DFT results

Formula & Space group & System & Functional & Remark & Result & observed \\
\hline
aluminum tantalum oxide AlTaO$_4$ & P-4m2, no. 115 & - & PBE & doubtful & electron effective mass m* 0.83 mₑ & - \\
spinel MgIn2O4 & Fd-3m & - & PBEsol & - & calculated E$_g$ 1.90 eV & - \\
cesium indium sulfide CsInS$_2$ & I-42d, no. 122 & - & LDA & - & m$_h$* (harmonic average over directions) 0.958 mₑ & - \\
calcium hafnium oxide CaHf$_4$O$_8$ & R-3m, no. 166 & - & CHGNet 0.3.0 (machine-learned potential) & doubtful: it relaxed to a cell whose proportions differ from the given one's by over 8% & G$_{VRH}$ 21.25 GPa; polycrystalline Young's modulus (Hill) 56.04 GPa; C$_{11}$ 112.2 GPa; C$_{12}$ 53.34 GPa; C$_{13}$ 29.49 GPa; C$_{33}$ 55.30 GPa & - \\
TaCo2 & Fd-3m & +0.5% biaxial strain in the (111) plane & PET-OMat-S (machine-learned potential) & - & E$_{strain}$ 0.860 meV/atom; mean biaxial stress (tension positive) 2.115 GPa & - \\
lanthanum aluminum nickel oxide La$_2$AlNiO$_6$ & P4/mmm, no. 123 & (001)-plane biaxial strain: -1% & SevenNet-0 (machine-learned potential) & - & E$_{strain}$ 2.221 meV/atom; mean biaxial stress (tension positive) -3.173 GPa & - \\
TaNbCN & P-6, no. 174 & (11-20)-plane biaxial strain: +0.75% & MACE-MPA-0 (machine-learned potential) & - & mean atomic volume 11.9 Å³/atom & - \\
ScSbSeTe2 & - & sheet, +1% uniaxial strain along a shortest lattice vector & HSE06 & doubtful & EA 5.00 eV & - \\
yttrium cobalt oxide YCoO$_3$ & Pnma, no. 62 & - & r2SCAN & - & highest spin moment of any atom 0.010 μB & - \\
titanium copper gallium boride Ti$_3$Cu$_3$Ga$_2$B & Amm2, no. 38 & - & PBE & - & electronic DOS in a window of about ±0.2 eV centered on the Fermi energy 0.694 states/eV per atom & - \\
SnGe$_3$Si$_2$N$_8$ & Pm, no. 6 & uniaxially strained by +1.6% along [010] & PBEsol & - & distance from N to its farthest first-shell neighbor 2.009 Å; mean transverse normal strain -0.321 % & - \\
cadmium magnesium selenide CdMgSe$_2$ & P3m1, no. 156 & - & PBEsol+D3(BJ) & - & ΔE$_f$ -0.80 eV/atom & - \\
copper chloride CuCl$_2$ & - & isolated sheet, uniaxial ΔL/L$_0$ = +3% along the in-plane direction orthogonal to a shortest lattice vector & r2SCAN & - & highest spin moment of any atom 0.543 μB & - \\
C15 YIr$_2$ & Fd-3m, no. 227 & (001)-plane biaxial strain: -0.5% & PET-MAD-S 1.6 (machine-learned potential) & - & E$_{strain}$ 0.647 meV/atom; mean biaxial stress (tension positive) -1.159 GPa & - \\
Mo₃ReS₅Se₃ & Pm & -1% uniaxial strain along [010] & PBE+D3(BJ) & - & distance from Re to its farthest first-shell neighbor 2.511 Å; mean transverse normal strain 0.238 % & - \\
AuCs₃Te & P6₃/mmc & at 2 GPa & PBEsol & - & volumetric change -19.09 % & - \\
barium lanthanum manganese oxide Ba$_2$La$_2$MnO$_6$ & I4/mmm, no. 139 & - & rSCAN & doubtful & electronic DOS in a window of about ±0.4 eV centered on the Fermi energy 0.131 states/eV per atom; spin polarisation in the vicinity of the Fermi level 23.52 % & - \\
scandium indium gallium nitride Sc$_3$In$_2$GaN$_6$ & R3, no. 146 & - & PBE & - & ΔE$_f$ -0.84 eV/atom & - \\
PtRu3 & R-3m & -4.5% uniaxial strain along [1-100], other dimensions held & PBEsol & - & electronic DOS in a window of about ±0.2 eV centered on the Fermi energy 0.963 states/eV per atom; avg. Fermi velocity v$_F$ 5.334 10⁵ m/s; E$_{strain}$ 62.47 meV/atom; longitudinal stress in uniaxial tension (+) or compression (−) -34.21 GPa & - \\
Sc2O3 & R-3c & -3% uniaxial strain along [1-100] & rev-vdW-DF2 & - & mean atomic volume 11.6 Å³/atom & unstrained Sc2O3 (Ia-3): volume 11.96 Å³/atom (diffraction) \\
intermetallic MoAl$_2$ & P4/mmm, no. 123 & (001)-plane biaxial strain: +0.75% & PBE & without LO-TO splitting & maximum zone-center phonon frequency (no LO-TO splitting) 361 1/cm & - \\
InGaO3 & R3c & - & PBEsol & - & C$_{33}$ 236.8 GPa; C$_{44}$ 66.11 GPa & - \\
tetragonal BaO$_2$ & I4/mmm, no. 139 & (100)-plane biaxial strain: +0.8% & PBE0@PBE & - & calculated E$_g$ 4.67 eV & - \\
intermetallic AuCu$_3$ & R-3m, no. 166 & - & WC & - & electronic DOS in a window of about ±0.2 eV centered on the Fermi energy 0.304 states/eV per atom; avg. Fermi velocity v$_F$ 10.54 10⁵ m/s & - \\